compound; symmetry; system; experiment; theory; remark; result
1T-PdSe2; -; under uniaxial strain of -1.2% in the [0001] direction; unstrained PdSe2 (Pbca): volume 21.20 Å³/atom (diffraction); MACE-MPA-0 (machine-learned potential); -; mean atomic volume 20.3 Å³ per atom
MgPbF4; Cmcm, No. 63; -; -; DFT-r2SCAN; -; calculated smallest direct gap 5.686 eV
Fe2PdCo5; R3m, No. 160; -; -; DFT-r2SCAN; -; "density of states N(E) averaged over approximately E_F ± 0.2 eV 0.774 states/eV per atom; electron spin polarization in an energy window around E_F -65.20 %; largest local magnetic moment (spin contribution) 2.997 μB"
K2CAs2; C2/m; -; -; DFT-HSE06; -; formation energy 0.00 eV per atom
ordered AgZnAl0.5Ga0.5Se3; P1, No. 1; -; -; DFT-HSE06; -; mean atomic volume 24.4 Å³ per atom
Rh; Fm-3m, No. 225; -; volume 13.75 Å³/atom (diffraction); GFN1-xTB (tight binding); -; mean atomic volume 14.3 Å³ per atom
In3Pd2Y; P6/mmm, No. 191; -; -; DFT-HSE06; -; lowest optical phonon frequency at Γ (imaginary shown as negative) -38.12 cm⁻¹
AlCu3Ag4; I4/mmm, No. 139; under uniaxial strain of +2.4% in the [001] direction; -; DFT-PBEsol; -; calculated band-gap energy 0.00 eV
ordered Na0.75Li0.25O; Amm2, No. 38; -; -; DFT-PBEsol; -; m_e* 1.14 m_e
Cu7ScO12; Im-3, No. 204; +3% biaxial (110) strain at constant perpendicular cell length; -; DFT-PBEsol; -; "density of states N(E) averaged over approximately E_F ± 0.4 eV 0.500 states/eV per atom; strain energy per atom 20.18 meV atom⁻¹; direction-averaged in-plane stress σ_ip (positive for tension) 11.76 GPa"
VGa2; P6222; -; -; MACE-MPA-0 (machine-learned potential); -; mean atomic volume 15.0 Å³ per atom
PtMnTe; R3m, No. 160; under uniaxial strain of -1% in the [1-100] direction; -; DFT-HSE06; -; net magnetization 0.00 μB/atom
Au2CoMgB; P4/mmm, No. 123; -; -; PBEsol+SOC; -; calculated band-gap energy 0.00 eV
Ba2Ca2Zn2AsPBi2; Cm; -; -; DFT-HSE06; -; calculated band-gap energy 0.74 eV
MnRh2S4; Fd-3m; -; -; vdW-DF2; -; "orientationally averaged effective hole mass (harmonic average) 1.291 m_e; polycrystalline shear modulus in the Voigt-Reuss-Hill approximation 36.90 GPa; aggregate Young's modulus Y (VRH) 95.81 GPa; largest local magnetic moment (spin contribution) 3.898 μB; Poisson's ratio (Hill) 0.298"
ScHfCoNi; F-43m; +1.12% shear strain between [001] and [110]; -; DFT-r2SCAN; -; "avg. NN distance r_NN 2.699 angstrom; min. Sc–1NN distance 2.699 angstrom; d_max from Sc to its first coordination shell 2.728 angstrom"
Na2Al2As3; P21/c; +2.4% biaxial strain in the (010) plane; -; DFT-PBEsol; without LO-TO splitting; highest optical phonon frequency at Γ 365 cm⁻¹
C18H10Cl2N2O4; P21/c, No. 14; pressure: 2 GPa; C18H10Cl2N2O4 (P21/c) at ambient pressure: volume 10.73 Å³/atom (305 K, diffraction); PET-MAD-S 1.6+D3(BJ) (machine-learned potential); -; mean atomic volume 9.2 Å³ per atom
SrSiCl6; Fm-3m, No. 225; constrained to the BaSiCl6 lattice; -; HSEsol+SOC; doubtful; orientationally averaged effective hole mass (harmonic average) 2.576 m_e
ordered Mg0.2Zn0.4Hg0.4Te; Imm2, No. 44; -; -; DFT-PBEsol; -; formation energy -0.37 eV per atom
Pb4PBiS; I4mm, No. 107; pressure: 1 GPa; -; DFT-r2SCAN; -; mean atomic volume 30.9 Å³ per atom
FeRuBa2O6; Fm-3m, No. 225; under uniaxial strain of +1.5% in the [111] direction; -; DFT-HSE06; -; largest local magnetic moment (spin contribution) 4.172 μB
Sn3Br2I4; P-3m1, No. 164; -; -; r2SCAN+rVV10; -; formation energy -0.85 eV per atom
AlCo; P213, No. 198; -; -; DFT (LDA); -; mean atomic volume 11.3 Å³ per atom